TaPbSe2(11-20) in P-6m2, film thickness 5.2 Å; PBE (remark: doubtful); average DOS within approximately ±0.2 eV of the Fermi level 0.656 states/eV per atom
cubic CaF2(111), film thickness 6.2 Å; HSE06; CBM depth below vacuum 1.15 eV
zinc blende AlP, point defect In_Al, 1 in every 16 substituted; HSE06@PBE; calculated largest gap near E_F 2.300 eV; calculated E_LUMO − E_HOMO 2.300 eV [experimental value: undoped AlP (zinc blende, F-43m): band gap 2.43 eV (298 K)]
baddeleyite-type TiO2(001) in P2_1/c, film thickness 7.5 Å; HSE06+D3(BJ)-ATM; calculated energy gap 4.44 eV [experimental value: bulk TiO2 (phase not stated): band gap 3.05 eV (at T above 800 K)]
GeO2, (001) film, about 9 Å thick, with Te for the outermost O; optB88-vdW; work function Φ 5.76 eV
PdNiSi2(010) in P2_1/m, film thickness 5.1 Å; r2SCAN (remark: doubtful: it includes the strain energy of another functional's geometry); surface energy 1.54 J/m^2
chalcopyrite MgSiAs2(110) in I-42d, film thickness 4.2 Å; revPBE+D3(BJ); CBM depth below vacuum 3.98 eV
MoReS2Te2 in Imm2; LDA; average DOS within approximately ±0.4 eV of the Fermi level 0.405 states/eV per atom
InTe-I(101), film thickness 8.3 Å; SevenNet-l3i5 (machine-learned potential); surface energy 0.27 J/m^2
Nb2CN in P3m1; r2SCAN; average DOS within approximately ±0.4 eV of the Fermi level 0.593 states/eV per atom
CrFeNiCu in P4mm, (110) surface, 3.4 Å film; PBEsol; average DOS within approximately ±0.2 eV of the Fermi level 1.133 states/eV per atom; spin polarisation near the Fermi level -45.23 %; largest on-site spin moment 2.795 μB
ordered Sn0.5Ge0.5O2(010) in P2_1/c, film thickness 9.3 Å; SCAN; ionization energy 8.55 eV
ordered TaAs0.5P0.5 in Pc; PET-OMAD-S (machine-learned potential); V/N 16.3 Å^3/atom
β-GaSe in P6_3/mmc, point defect Sb_Se, 1 in every 16 substituted; HSE06; calculated largest gap near E_F 1.260 eV; calculated E_LUMO − E_HOMO 0.000 eV [experimental value: undoped GaSe (P63/mmc): band gap 2.0 eV]
Li2AgPd(110) in Fm-3m, film thickness 4.2 Å; LDA (remark: doubtful); average DOS within approximately ±0.2 eV of the Fermi level 0.249 states/eV per atom
ordered Zr0.5Ti0.5O2 in C2/m; rigid-ion Morse (force field); V/N 12.8 Å^3/atom
ScInO3 in R32, point defect Ge_In, 1 in every 8 substituted; MACE-MPA-0 (machine-learned potential); substitution energy E_sub 0.33 eV
Nb3TiO8(010) in Cmmm, film thickness 3.5 Å; PW91; work function Φ 5.13 eV
Pt3ZnS5O in Amm2; PBE; V/N 18.2 Å^3/atom
CoICl, sheet; optB86b-vdW; net magnetization 0.53 Bohr magnetons per atom
CoPt(001) in P2/m, film thickness 12.9 Å; PBEsol; surface energy 2.07 J/m^2
phenacite-type Ge3N4, point defect Al_Ge, 1 in every 12 substituted; PBEsol; substitution energy E_sub -1.07 eV
LaPd5 in P6/mmm, point defect V_Pd× (6-fold site), 36-atom host supercell, Pd-rich regime; rSCAN (remark: doubtful: it includes the strain energy of another functional's geometry); E_form 1.11 eV
SnGe2N4 in P21/m; PBEsol; V/N 13.7 Å^3/atom
ordered Ge0.5Si0.5O2 in P2_1/c; PBEsol; a-axis lattice constant 5.119 Å; unit-cell edge length b 4.318 Å; c lattice constant 5.118 Å; density 5.291 g cm⁻³; average nearest-neighbor distance ⟨d_NN⟩ 1.788 Å; lattice angle β of the conventional cell 113.9 °
CdHg3SeSTe2 in Cm; LDA; S-wave velocity of the polycrystalline material 1.329 km/s; elastic Debye temperature θ_D 143.9 K
Mg4In8Sb3As in Cm; PBEsol (remark: doubtful); average DOS within approximately ±0.4 eV of the Fermi level 0.337 states/eV per atom
TaW2(001) in Fmmm, film thickness 20.4 Å; PBEsol (remark: doubtful: it includes the strain energy of another functional's geometry); surface energy 3.50 J/m^2
GaAl2As3 in Imm2, (100) surface, 4.0 Å film; PBE (remark: doubtful: it includes the strain energy of another functional's geometry); surface energy 0.53 J/m^2
WGeSi(100) in I4mm, film thickness 9.9 Å; PBE; average nearest-neighbor distance ⟨d_NN⟩ 2.610 Å; distance between the top and bottom atomic planes of the slab 8.458 Å; smallest interatomic separation 2.533 Å
GaAlO3(11-20) in R-3, film thickness 9.8 Å; PET-MAD-S 1.6 (machine-learned potential); surface energy 1.92 J/m^2
Zn2STe in P3m1; WC; Voigt–Reuss–Hill shear modulus 22.68 GPa; Hill Young's modulus E_H 60.73 GPa; C11 94.13 GPa; C12 48.89 GPa; C13 40.35 GPa; C33 118.3 GPa